K3ClBr2 (space group P-3m1, trigonal) (under an applied pressure of 2 GPa) was studied in r²SCAN+D4, where its atomic volume equals 31.0 Å³ per atom.
Within optB88-vdW, RuSn (space group P63/mmc, hexagonal) is found to have an atomic volume of 20.5 Å³ per atom.
Ga2AlP2Sb (space group P3m1, trigonal) (under an applied pressure of 3 GPa) was studied in PBEsol+D3, where its atomic volume equals 21.9 Å³ per atom.
Within r²SCAN, Ga2Se2Te (space group I41md, tetragonal) ((100) in-plane biaxial strain of +4.5%) is found to have an atomic volume of 31.4 Å³ per atom. In the lab, unstrained Ga2Se2Te (I41md) shows a volume of 28.26 Å³/atom (diffraction).
WTiSe3Te (space group P3m1) (-4.5% biaxial strain in the (0001) plane) was studied in rVV10, where its atomic volume equals 21.8 Å³ per atom.
rhombohedral LaFeO3 (space group R-3c) (-2% uniaxial strain along [0001]) was studied in r²SCAN+rVV10, where its atomic volume equals 11.9 Å³ per atom. Measurements on unstrained LaFeO3 (Pnma) find a volume of 12.11 Å³/atom (diffraction).
LaScIr (space group P4/nmm) was studied in HSE06, where its atomic volume equals 24.0 Å³ per atom.
Within GFN1-xTB (tight binding), In4NP3 (space group P3m1, trigonal) is found to have an atomic volume of 24.4 Å³ per atom.